Simulation summary

## TiLa2MgO6 [No. 12]
GGA-PBEsol results
volume: 12.0 Å³ per atom
observed: TiLa2MgO6 (P21/c): volume = 12.10 Å³/atom (diffraction)